Calculated properties

| crystal | space group | case | method | remark | result | measured |
|---|---|---|---|---|---|---|
| Ag-Au-Ni-In compound AgAuNiIn | P3m1 | - | HSE06 | - | lowest optical-branch frequency at the BZ center (negative for an imaginary mode) 50.80 cm^-1 | - |
| Cu2AlBS4 | C2 | - | HSE06 | - | median ħω of optical transitions 7.665 eV | - |
| 4H-Ag | - | -1% uniaxial strain along [11-20] | r2SCAN | - | unit-cell edge length a 2.898 Å; lattice parameter c 9.582 Å; crystal density 10.37 g/cm3; avg. NN distance r<sub>NN</sub> 2.862 Å; shortest bond length from Ag to its first coordination sphere 2.862 Å; longest Ag bond length in the first coordination shell 2.919 Å | unstrained Ag (Fm-3m): density 10.5 g/cm³ (bulk); unstrained Ag (P63/mmc): a = 2.886, c = 10 Å (diffraction) |
| SrTe<sub>3</sub> (strontium telluride) | P-42<sub>1</sub>m | - | MACE-MPA-0 (machine-learned potential) | - | E<sub>form</sub> -0.8 eV per atom | - |
| Ir<sub>7</sub>Ge<sub>3</sub>Si | P-6m2 | - | BLYP | - | average DOS within approximately ±0.4 eV of the Fermi level 0.552 states/eV per atom | - |
| Sc2CoGa | P4/mmm | - | MACE-MPA-0 (machine-learned potential) | without LO-TO splitting | highest optical phonon frequency at Γ 218 cm^-1 | - |
| Ca<sub>4</sub>MgCdP<sub>2</sub>As<sub>2</sub> | Cm | +0.5% biaxial strain in the (001) plane | HSE06 | - | theoretical E<sub>g</sub>^dir 2.074 eV; E(ε) − E(0) 0.359 meV per atom; direction-averaged in-plane stress σ<sub>ip</sub> (positive for tension) 0.532 GPa | - |
| Ca2ZnS3 | P-3m1 | - | r2SCAN | - | theoretical E<sub>g</sub>^dir 3.310 eV | - |
| NaLuAg<sub>2</sub>Cl<sub>6</sub> (sodium lutetium silver chloride) | R3 | at 6 GPa | HLE17 | - | electron effective mass m* 0.56 m_0 | - |
| Ni-Pt-Cu compound Ni<sub>3</sub>Pt<sub>4</sub>Cu | P4/mmm | +1% uniaxial strain along [001] | PBEsol | - | average DOS within approximately ±0.2 eV of the Fermi level 1.370 states/eV per atom; spin polarization near the Fermi level -42.39 %; maximum site-projected spin moment 0.695 μ_B; magnetocrystalline anisotropy K per atom (K > 0 for an easy axis) 0.218 meV per atom; E<sub>MCA</sub>/V (easy axis positive) 2.688 MJ/m³; orbital part of the moment on the most strongly magnetic element 0.017 μ_B | - |
| Sc-Co-Rh-Sn compound Sc<sub>2</sub>CoRh<sub>3</sub>Sn<sub>2</sub> | Fmmm | +1.5% uniaxial strain along [100] | HSE06 | - | average DOS within approximately ±0.2 eV of the Fermi level 0.381 states/eV per atom | - |
| Co4Pt3Ni3 | P3m1 | - | rVV10 | - | magnetic moment 1.0 μ_B/atom | - |